Computed values

Compound  Space group  System  lab value  Method  Remark  Result
monoclinic ordered Hf0.4Zr0.2Ti0.4S2  C2  2D sheet, 2-layer  -  PBE+D3(BJ)  -  hole eff. mass (directional harmonic avg.) 0.217 m_0
orthorhombic ZrSnSiGeO8  Pmmm  -  -  GGA-PBEsol  -  electron effective mass m* 0.34 m_0
Ba2TiPbO6  P4mm  neutral Ba vacancy, 30-atom cell  -  r2SCAN+rVV10  -  computed largest energy gap near the Fermi level 1.065 eV; computed energy of the lowest unoccupied state relative to the highest occupied state 0.415 eV
orthorhombic TiIrSi  Pnma  -  -  LDA  doubtful: it includes the strain energy of another functional's geometry  E_form -1.06 eV per atom
orthorhombic AuAlSe2  Pmn21  2D sheet, 2-layer  -  PBE+D3  -  conduction band minimum below the vacuum level 4.27 eV
rhombohedral MgNi4S6  R-3  -  -  LDA  doubtful: it includes the strain energy of another functional's geometry  E_form -0.56 eV per atom
K4BePAs  R3m  (11-20) surface, 11.3 Å film  -  RPBE+D3  -  conduction band minimum below the vacuum level 2.03 eV
tetragonal ordered Si0.5Ge2.5N4  I-4  -  -  MACE-MPA-0 (machine-learned potential)  -  B_0 187 GPa
ZrPCl  P3m1  under +2.4% of biaxial strain in the (0001) plane  -  HSE03  -  computed largest energy gap near the Fermi level 2.378 eV; computed energy of the lowest unoccupied state relative to the highest occupied state 2.378 eV
3C-carborundum  F-43m  -  volume 10.35 Å³/atom (diffraction)  PW91  -  volume 10.5 Å³ per atom
CuSnO2  P4mm  sheet, 2 layers  -  PBE+D3(BJ)  doubtful  DOS within ~0.2 eV of E_F 0.309 states/eV per atom
W2Mo2S7Se  Pm  sheet, 1 layer  -  LDA  doubtful: it includes the strain energy of another functional's geometry  E_form -0.98 eV per atom
MgZnO2  P3m1  Fe substituting for Zn, 1 in 9  -  GGA-PBEsol  -  length of lattice vector a 3.271 Å; cell length c 5.131 Å; avg. dopant–NN distance (4 neighbors) 1.972 Å; per-atom volume change ΔV/V_0 0.275 %
VO2  I41/amd  -  VO2 (P21/c): volume 9.79 Å³/atom (diffraction)  SevenNet-l3i5 (machine-learned potential)  -  volume 11.5 Å³ per atom
BeFeNiSi  -  slab model of the (110) surface, thickness ≈ 8 Å  -  GGA-PBEsol  doubtful  computed energy gap 0.00 eV
Ga4SbAs3  P-43m  -  -  WC  -  volume 24.4 Å³ per atom
In3AlP3Sb  R3m  neutral Sb vacancy, 32-atom cell, from the pure elements  -  r²SCAN  doubtful  formation energy E_f 1.39 eV
trigonal GaAl5N6  P31m  -  -  PBE0@PBE  -  computed minimum direct band gap 5.600 eV
TiMo  Cmmm  (100) surface, 11.1 Å film  -  r²SCAN  -  computed energy gap 0.00 eV
(110) tetragonal CdSiBi2 surface  I-42d  6.9 Å thin film  -  HSEsol  -  conduction band minimum below the vacuum level 4.44 eV
γ-gallium(II) selenide  R3m  -  band gap 2.0 eV  PBE+D3(BJ)  -  computed largest energy gap near the Fermi level 0.785 eV; computed energy of the lowest unoccupied state relative to the highest occupied state 0.785 eV
(010) monoclinic ordered In0.5Ga0.5As0.75Sb0.25 surface  Cm  6.3 Å thin film  -  GGA-PBEsol  -  mean nearest-neighbor separation 2.535 Å; separation of the film's two opposite outermost atomic planes 5.104 Å; closest atom–atom distance 2.443 Å
cubic caesium hexafluoroplatinate(IV)  Fm-3m  O atom occupying a F lattice site, 4.17% O substitution  -  GGA-PBEsol  -  computed largest energy gap near the Fermi level 1.544 eV; computed energy of the lowest unoccupied state relative to the highest occupied state 0.000 eV
cubic SrTiO3  Pm-3m  -  band gap 3.2 eV (bulk)  WC  -  computed energy gap 1.84 eV